GGA-PBEsol predicts that Ti<sub>3</sub>Nb<sub>2</sub>Cr<sub>3</sub>N<sub>8</sub> (Pm, #6) (+1.2% isotropic strain within the (010) plane) has a DOS within ~0.4 eV of E<sub>F</sub> of 0.450 states/eV per atom, a spin polarization P close to the Fermi level of 2.06 %, a largest local magnetic moment (spin contribution) of 1.884 Bohr magnetons, an energy difference ΔE with respect to the unstrained lattice of 4.252 meV/atom and a ⟨σ<sub>∥</sub>⟩ (tension positive) of 6.125 GPa.
GGA-PBE gives Co<sub>4</sub>Al<sub>3</sub>Fe (P4/mmm, #123) (P4/mmm atomic arrangement with 33% mixed pairs) a magnetic moment per atom of 0.66 μB/atom.
When unstrained P (Cmce) is measured, the volume is 19.03 Å³/atom (293 K, diffraction). LDA gives P (Cmce) (+1% biaxial strain in the (010) plane) an atomic volume of 17.8 A^3/atom.
In experiments on Mg2Pb (Fm-3m), the volume is 26.38 Å³/atom (293 K, diffraction). PBE+D3 gives magnesium plumbide (Fm-3m, #225) an atomic volume of 26.7 A^3/atom.
EAM (force field) predicts that α-Ti<sub>3</sub>Au has a polycrystalline longitudinal elastic wave velocity v<sub>l</sub> of 4.287 km s⁻¹, an aggregate shear-wave velocity V<sub>S</sub> of 1.882 km s⁻¹ and an elastic Debye temperature θ<sub>D</sub> of 241.1 K.
PET-OMat-S (machine-learned potential) predicts that RhCo<sub>3</sub>Ni<sub>4</sub>Al<sub>8</sub> (P4/mmm, #123) has a G<sub>VRH</sub> of 70.30 GPa, an aggregate Young's modulus Y (VRH) of 184.7 GPa, a C<sub>11</sub> of 214.3 GPa, a C<sub>12</sub> of 131.3 GPa, a C<sub>13</sub> of 149.9 GPa and a C<sub>33</sub> of 196.4 GPa.
In the lab, unstrained RuGe (B20 cubic, P213) shows a band gap of 0.15 eV (ceramic, electrical resistivity). HSE06@PBE predicts that B20 RuGe (P213) (-2% uniaxial strain along [110]) (remark: doubtful: the gap is so narrow that the bands may be crossed or inverted) has a calculated minimum direct band gap of 0.218 eV.
PET-OMAD-S (machine-learned potential) predicts that ordered Zr<sub>0.5</sub>Ti<sub>0.5</sub>PdSi<sub>2</sub> (Pm, #6) has an atomic volume of 15.4 A^3/atom.
MACE-MPA-0 (machine-learned potential) predicts that BaGaSnH (P3m1) has an atomic volume of 24.3 A^3/atom.
GGA-PBEsol predicts that calcium hafnium sulfide (P3m1, #156) (remark: without LO-TO splitting) has an ω<sub>max</sub>(Γ) of 367 cm-1.
PBE+U predicts that K<sub>2</sub>FeAs<sub>2</sub>O<sub>7</sub> (P-42<sub>1</sub>m, #113) has an atomic volume of 17.6 A^3/atom.
GGA-PBE predicts that HfCo2 (Fd-3m) (at 12 GPa) has a min. optical phonon freq. at Γ (imag. as negative) of 107.8 cm-1.
LDA gives ordered BaZr<sub>0.5</sub>Ti<sub>0.5</sub>O<sub>3</sub> (P4mm, #99) ([100] axis strained uniaxially by +1%) an energy difference ΔE with respect to the unstrained lattice of 1.106 meV/atom and a σ (uniaxial, tension positive) of 2.655 GPa.
GGA-PBE predicts that Sr<sub>3</sub>NiBi<sub>3</sub> (Cmce, #64) has an E<sub>f</sub> of -0.61 eV per atom.
MACE-MPA-0 (machine-learned potential) gives BaTaO<sub>3</sub> (Pm-3m, #221) (-2% isotropic strain within the (111) plane) an atomic volume of 13.9 A^3/atom.
GGA-PBE gives Sr2HfZrO6 (Pmm2) (on the lattice of Sr2HfTiO6) a calculated energy gap of 3.77 eV.
GGA-PBE predicts that LiHV<sub>2</sub>O<sub>6</sub> (R3, #146) has an electron effective mass of 2.32 m0.
HSE06@PBE predicts that ordered Hf<sub>0.5</sub>Zr<sub>0.5</sub>GeO<sub>4</sub> (I-4, #82) (+1% isotropic strain within the (001) plane) has a calculated minimum direct band gap of 5.842 eV.
MACE-MPA-0 (machine-learned potential) gives Li2TaNbO6 (P4/m) a C<sub>44</sub> of 65.65 GPa, a ν<sub>VRH</sub> of 0.229, a polycrystalline longitudinal elastic wave velocity v<sub>l</sub> of 6.970 km s⁻¹, an aggregate shear-wave velocity V<sub>S</sub> of 4.130 km s⁻¹ and an elastic Debye temperature θ<sub>D</sub> of 599.5 K.
As measured, YAlO3 (P63/mmc) has a volume of 12.34 Å³/atom (diffraction). GGA-PBEsol gives yttrium orthoaluminate (Cm, #8) an atomic volume of 12.4 A^3/atom.
rVV10 predicts that ZrTaWN<sub>3</sub> (P3m1, #156) (at 20 gigapascals) has a DOS within ~0.2 eV of E<sub>F</sub> of 0.416 states/eV per atom.
vdW-DF2 predicts that ordered PbZr<sub>0.5</sub>Ti<sub>0.5</sub>O<sub>3</sub> (Cm, #8) has an electron effective mass of 0.56 m0.
When SnS2 (P-3m1) is measured, the band gap is 2.28 eV (single crystal, p-type, halogen-free vapor transport, 5% excess sulfur). GW (G0W0@PBE) predicts that 2H-tin disulfide (P-3m1, #164) (at 4.5 gigapascals) has a calculated energy gap of 1.56 eV.
PET-OMat-S (machine-learned potential) predicts that ordered GaP<sub>0.25</sub>As<sub>0.75</sub> (Pc, #7) (+1% isotropic strain within the (010) plane) has an atomic volume of 23.4 A^3/atom.
GGA-PBE predicts that CoCu<sub>2</sub> (I4/mmm, #139) has a DOS within ~0.2 eV of E<sub>F</sub> of 0.798 states/eV per atom, an average electron speed at the Fermi level of 3.660 10⁵ m/s, a spin polarization P close to the Fermi level of -62.34 % and a largest local magnetic moment (spin contribution) of 1.673 Bohr magnetons.
PBE+U predicts that Ba<sub>2</sub>FeTl<sub>2</sub>O<sub>6</sub> (I4/mmm, #139) has a magnetic moment per atom of 0.35 μB/atom.
r2SCAN0 predicts that HfVO<sub>4</sub> (P-4m2, #115) has a largest local magnetic moment (spin contribution) of 1.052 Bohr magnetons.
vdW-DF2 predicts that NbMo<sub>3</sub>Se<sub>8</sub> (Pmm2, #25) (-0.75% isotropic strain within the (001) plane) (remark: doubtful) has a DOS within ~0.4 eV of E<sub>F</sub> of 0.276 states/eV per atom.
PBEsol+D3(BJ) predicts that GaInAsSb (R3m) (+3% uniaxial strain along [0001]) has an energy difference ΔE with respect to the unstrained lattice of 7.101 meV/atom and a σ (uniaxial, tension positive) of 2.902 GPa.
GGA-PBEsol predicts that Sn<sub>2</sub>Zn<sub>3</sub>O<sub>5</sub> (Imm2, #44) has an electron effective mass of 0.51 m0.
r²SCAN predicts that ZrAl (P4/mmm) (+1.6% uniaxial strain along [001], other dimensions held) has a mean nearest-neighbor separation of 3.015 Å, a shortest bond length from Zr to its first coordination sphere of 3.015 Å and a longest center-to-vertex distance in the Zr coordination polyhedron of 3.038 Å.
PBE+D3(BJ) gives a nanosheet of ordered Sb<sub>2</sub>Se<sub>1.5</sub>Te<sub>1.25</sub>S<sub>0.25</sub> (under an in-plane biaxial strain of +3%) (remark: doubtful) an electron affinity of 4.11 eV.